Calculated properties

- Hg4Zn3Se2Te5 in R3m: Stillinger-Weber (force field) minimum optical phonon frequency ω_min at the Γ point (imaginary modes negative) 19.15 cm^-1
- NiCo2Al3 in I4/mmm: DFT (LDA) magnetic moment per atom 0.00 μB per atom
- MgTiN2 in I-42d: MACE-MPA-0 (machine-learned potential) (remark: without LO-TO splitting) highest-frequency Γ mode without LO–TO splitting 742 cm^-1
- Hf6Bi2P in P-62m: SCAN+rVV10 volume 20.7 Å^3/atom
- Ti3Ag3Pd2 in R-3m: DFT-PBEsol average DOS within approximately ±0.2 eV of the Fermi level 1.145 states/eV per atom, spin polarization near EF -0.19 %, maximum local spin moment 0.081 μB
- Y3RhAgPdGa3 in P-6: DFT-r2SCAN volume 19.8 Å^3/atom
- SrBi2O4 in C2/m: HSE03 calculated direct band gap 3.578 eV
- MnFe4Co2Pd in I4/mmm: MACE-MPA-0 (machine-learned potential) C44 132.7 GPa, ν (Hill average) 0.341, vL (polycrystal) 5.355 km s⁻¹, S-wave velocity of the polycrystalline material 2.631 km s⁻¹, Debye temperature from elastic wave velocities 381.3 K
- CdHg5S5Se in P3m1: DFT-r2SCAN volume 26.6 Å^3/atom
- Ca2CrN3 in P-1: MACE-MPA-0 (machine-learned potential) volume 13.8 Å^3/atom [observed: volume = 13.78 Å³/atom (173 K, diffraction)]
- Nb6MnMg in Pm-3: PET-OMat-S (machine-learned potential) volume 17.5 Å^3/atom
- TiNbO4 in I-4m2: DFT-r2SCAN ΔEf -3.07 eV per atom
- Ba3Ni2O6 in I4/mmm, -0.8% biaxial strain in the (100) plane: DFT-PBEsol magnetic moment per atom 0.15 μB per atom
- Sn3PbO8 in Pm, -2% biaxial strain in the (001) plane: DFT (LDA) calculated direct band gap 0.701 eV
- Sr2Sn2SeS3 in I4/mmm: mTASK calculated direct band gap 0.514 eV
- LaPt4CuGa2 in R-3m: DFT-PBEsol volume 17.1 Å^3/atom
- Pb3HgS4 in P4/mmm: revTPSS volume 25.3 Å^3/atom
- chalcopyrite-type ZnGeP2, -1.5% biaxial strain in the (110) plane: DFT-PBEsol calculated direct band gap 1.012 eV [observed: unstrained ZnGeP2 (I-42d): smallest direct gap = 2.39 eV (300 K, reflectance spectra)]
- AgIn in P4mm, started as Cmm2: DFT-PBEsol ΔEf 0.01 eV per atom
- PdPtNiGa in P4/nmm: PBEsol+SOC average DOS within approximately ±0.2 eV of the Fermi level 0.829 states/eV per atom
- InBi in P-6m2: TM (remark: doubtful: it relaxed to a cell whose proportions differ from the given one's by over 8%) average DOS within approximately ±0.2 eV of the Fermi level 0.534 states/eV per atom, Fermi-surface average of vF 10.96 10⁵ m/s
- stibnite Sb2S3, +1.5% uniaxial strain along [001]: TASK hole effective mass (harmonic mean over directions) 0.555 m0
- TaSn2S6 in C2/m: rVV10 bulk modulus K 37 GPa
- PdNiSn2 in P4mm: DFT-HSE06 average DOS within approximately ±0.2 eV of the Fermi level 0.259 states/eV per atom, Fermi-surface average of vF 9.018 10⁵ m/s
- CuGaTi2O6 in R3: DFT-PBEsol electron effective mass m* 2.72 m0
- U2NiZnSn2 in P-6m2: SevenNet-l3i5 (machine-learned potential) volume 20.2 Å^3/atom
- Cd3SnMgSe5 in R3m: DFT-PBEsol calculated E_gap 0.00 eV
- VTeS in P2/m, spins ferromagnetic: rVV10 volume 21.9 Å^3/atom
- CaYZn2Ga2 in P-3m1, +2% biaxial strain in the (0001) plane: DFT-HSE06 average DOS within approximately ±0.2 eV of the Fermi level 0.323 states/eV per atom
- Ni2Cu2InSb in P-6m2: WC (remark: doubtful: it includes the strain energy of another functional's geometry) ΔEf 0.01 eV per atom
- AgInTeSe in Pc, P1 order with 50% unlike pairs: vdW-DF (remark: doubtful: it includes the strain energy of another functional's geometry) total energy with respect to the I212121-ordered phase 4.463 meV per atom
- MoAu3 in Pmmn: WC average DOS within approximately ±0.2 eV of the Fermi level 0.990 states/eV per atom, spin polarization near EF 52.42 %, maximum local spin moment 0.723 μB